ordered Hf₀.₅Zr₀.₅S₂, freestanding sheet, strained +3% along both in-plane axes
functional: DFT-PBEsol
E_vac − E_VBM: 6.57 eV

beta-cristobalite SiO₂ in I4̄2d, #122
functional: PBE+D3(BJ)
E_form: -2.79 eV per atom
experimental value: SiO2 (low quartz (α-quartz), P3121): formation enthalpy -910.9 kJ/mol (298 K)

LaMnZn2 in P4/mmm
functional: LDA (VWN)
total magnetic moment per atom: 0.79 μ_B/atom

Co3Cu in I4/mmm, -1.6% biaxial strain in the (110) plane
functional: DFT-PBEsol
average DOS within approximately ±0.2 eV of the Fermi level: 1.233 states/eV per atom
average electron speed at the Fermi level: 2.492 10⁵ m/s
spin polarisation in the vicinity of the Fermi level: -73.96 %
largest local magnetic moment (spin contribution): 1.712 μB
average in-plane stress (σxx + σyy)/2 (tensile > 0): -6.478 GPa

B1 SrSe, -2.4% axial strain in the [001] direction
functional: DFT-PBEsol
wavenumber of the lowest-lying optical phonon at the Brillouin zone centre (negative if imaginary): 131.2 1/cm
average electronic part of the relative permittivity: 5.454
n_avg (long-wavelength limit, mean over directions): 2.335
optical birefringence (extraordinary minus ordinary): 0.015
experimental value: unstrained SrSe (Fm-3m): refractive index 2.22 (at 589 nm); unstrained SrSe (rock salt (B1), Fm-3m): electronic permittivity 4.33

trigonal YGa₄BN₆ in P3m1, #156
functional: DFT (r2SCAN)
hole effective mass (harmonic mean over directions): 1.121 m0

L10 NiPd in P4/mmm, #123, +3.6% shear deformation between [100] and [001]
functional: DFT-PBE
average distance from each atom to its closest neighbor: 2.598 angstrom
shortest Pd–neighbor distance in the first coordination shell: 2.598 angstrom
longest Pd bond length in the first coordination shell: 2.709 angstrom

rhombohedral CaB₂SnO₆ in R3̄, #148, under 12 GPa
functional: optB88-vdW
hole effective mass (harmonic mean over directions): 2.878 m0

trigonal Ga₂InB₃P₆ in P3m1, #156
functional: rev-vdW-DF2
average DOS within approximately ±0.4 eV of the Fermi level: 0.280 states/eV per atom

trigonal VSnSe₄ (vanadium tin selenide) in P3̄m1, #164, -1% axial strain in the [112̄0] direction
functional: PBE+D3(BJ)
unit-cell parameter a: 3.649 angstrom
unit cell dimension c: 23.41 angstrom
ρ: 6.014 g/cc
average distance from each atom to its closest neighbor: 2.606 angstrom
shortest V–neighbor distance in the first coordination shell: 2.531 angstrom
longest V bond length in the first coordination shell: 2.553 angstrom

trigonal Se in P3₁21, #152, -1.5% (0001) biaxial strain
functional: PBEsol+D3(BJ)
wavenumber of the lowest-lying optical phonon at the Brillouin zone centre (negative if imaginary): 136.8 1/cm

Pt3Zn3In2 in Pmm2
functional: PET-OMAD-S (machine-learned potential)
remark: without LO-TO splitting
highest phonon wavenumber at q = 0 (without LO–TO splitting): 218 1/cm

zinc-blende Si₀.₅Ge₀.₅ in F4̄3m, #216
functional: SevenNet-l3i5 (machine-learned potential)
energy relative to wurtzite: -14.68 meV atom⁻¹

rhombohedral Mg₂TiGeO₆ in R3, #146, +1% (0001) biaxial strain
functional: hybrid DFT (HSE06)
calculated minimum direct band gap: 4.854 eV

rhombohedral Al₄PAs₂Sb in R3m, #160, +1% axial strain in the [0001] direction
functional: GFN1-xTB (tight binding)
energy difference ΔE with respect to the unstrained lattice: 0.740 meV atom⁻¹
uniaxial stress σ (positive in tension): 1.027 GPa

orthorhombic MnAlF₅ (manganese aluminum fluoride) in Cmcm, #63, non-spin-polarized
functional: DFT-PBEsol
unit-cell parameter a: 3.469 angstrom
lattice parameter b: 9.742 angstrom
unit cell dimension c: 9.199 angstrom
ρ: 3.780 g/cc
average distance from each atom to its closest neighbor: 1.820 angstrom
experimental value: MnAlF5 (Ama2): density 3.52 g/cm³ (pycnometry); MnAlF5 (Cmcm): a = 3.584, b = 9.854, c = 9.537 Å (diffraction, on the paper's own axes)